DFT results

With HSE06, we obtain for beta-RuP4 a volume of 15.4 Å³/atom. In experiments on RuP4 (P-1), the volume is 15.44 Å³/atom (diffraction).
Calculations on ordered SnSSe0.5Te0.5 in P3m1 with vdW-DF3-opt2 yield a volume of 25.7 Å³/atom.